Simulation summary

Au<sub>8</sub>WMo<sub>3</sub> in Imm2, no. 44
functional: DFT (PBEsol)
volume per atom: 16.3 Å³ per atom

PtF<sub>4</sub> (platinum tetrafluoride) in I4<sub>1</sub>md, no. 109
functional: DFT-LDA
volume per atom: 11.8 Å³ per atom
experimental value: PtF4 (Fdd2): volume 12.71 Å³/atom (293 K, diffraction)

Nb<sub>4</sub>Sr<sub>3</sub>Ba<sub>2</sub>O<sub>15</sub> in P3m1, no. 156
functional: MACE-MPA-0 (machine-learned potential)
volume per atom: 14.4 Å³ per atom

ZrHfCN in P3m1, no. 156
functional: DFT (PBEsol)
volume per atom: 12.1 Å³ per atom

Li<sub>2</sub>Ba<sub>2</sub>SbBi in P-6m2, no. 187
functional: PET-OMat-S (machine-learned potential)
volume per atom: 33.2 Å³ per atom

Ti<sub>2</sub>ZrHf<sub>6</sub> in P6/mmm, no. 191
functional: DFT (PBEsol)
volume per atom: 20.5 Å³ per atom

CuAgLi<sub>5</sub> in Imm2, no. 44
functional: vdW-DF-C09
volume per atom: 15.3 Å³ per atom

AcAt<sub>3</sub> in P6<sub>3</sub>/m, no. 176
functional: HSE06 hybrid DFT
volume per atom: 46.3 Å³ per atom

Sn<sub>3</sub>Ni<sub>2</sub>RhLa<sub>3</sub> in P-62m, no. 189
functional: SevenNet-0 (machine-learned potential)
volume per atom: 22.6 Å³ per atom

Au<sub>4</sub>MnHf in P4/mmm, no. 123
functional: SevenNet-0 (machine-learned potential)
volume per atom: 18.0 Å³ per atom

NiRb<sub>2</sub>Br<sub>5</sub> in I4mm, no. 107
functional: r2SCAN meta-GGA
volume per atom: 34.4 Å³ per atom

Ga<sub>4</sub>YLaCa<sub>2</sub>Si<sub>4</sub> in C2/m, no. 12
functional: r2SCAN meta-GGA
volume per atom: 21.5 Å³ per atom

AlBN<sub>2</sub> in P3m1, no. 156
functional: PET-OMat-S (machine-learned potential)
volume per atom: 8.4 Å³ per atom

BaAu2SnS4 in I222
functional: r2SCAN meta-GGA
volume per atom: 26.8 Å³ per atom

Pb3 S1 Se1 Te1 in P2₁/m, monoclinic
functional: r2SCAN meta-GGA
volume per atom: 34.7 Å³ per atom

Mo<sub>2</sub>PbCaO<sub>8</sub> in I-4, no. 82
functional: DFT (PBEsol)
volume per atom: 13.7 Å³ per atom

Pt<sub>2</sub>Co<sub>3</sub>Fe<sub>2</sub> in C2/m, no. 12
functional: r2SCAN meta-GGA
remark: doubtful: it relaxed to a cell whose proportions differ from the given one's by over 8%
volume per atom: 12.8 Å³ per atom

Au<sub>4</sub>Ba<sub>2</sub>SiGeS<sub>4</sub>Se<sub>4</sub> in P2, no. 3
functional: MACE-MPA-0 (machine-learned potential)
volume per atom: 27.8 Å³ per atom

FeCoSn2 in P4/mmm
functional: DFT (PBEsol)
volume per atom: 14.9 Å³ per atom

Mn<sub>5</sub>Nb<sub>4</sub>Ta in P4/mmm, no. 123
functional: PET-OMat-S (machine-learned potential)
volume per atom: 14.5 Å³ per atom

Mg6ZnIn2 in P-62m
functional: SevenNet-0 (machine-learned potential)
volume per atom: 22.1 Å³ per atom

Au<sub>2</sub>Ag<sub>4</sub>Pd<sub>3</sub>Mn<sub>2</sub> in C2/m, no. 12
functional: DFT (PBEsol)
volume per atom: 15.6 Å³ per atom

BaPb3V2O8 in Amm2
functional: r2SCAN meta-GGA
volume per atom: 14.2 Å³ per atom

LaYSn2 in Pm
functional: vdW-DF3-opt1
volume per atom: 29.0 Å³ per atom

AuPd<sub>2</sub>Pt in R-3m, no. 166
functional: EAM (force field)
volume per atom: 15.3 Å³ per atom

GaIn<sub>3</sub>Mg<sub>4</sub> in P4/mmm, no. 123
functional: r2SCAN meta-GGA
volume per atom: 21.7 Å³ per atom

IrPdCoNiSi2 in Pmm2
functional: r2SCAN meta-GGA
volume per atom: 12.3 Å³ per atom

CuRbCs<sub>4</sub>Sb<sub>2</sub> in R-3m, no. 166
functional: DFT (PBEsol)
volume per atom: 42.1 Å³ per atom

Au<sub>2</sub>BrI in P4<sub>2</sub>cm, no. 101
functional: optB88-vdW
volume per atom: 31.0 Å³ per atom

TiZr<sub>4</sub>N<sub>5</sub> in I4/m, no. 87
functional: r2SCAN meta-GGA
volume per atom: 11.6 Å³ per atom

TlK<sub>2</sub>PO<sub>4</sub> in Imm2, no. 44
functional: MACE-MPA-0 (machine-learned potential)
volume per atom: 18.2 Å³ per atom

ZnPtTi<sub>4</sub> in P4/mmm, no. 123
functional: SevenNet-l3i5 (machine-learned potential)
volume per atom: 16.3 Å³ per atom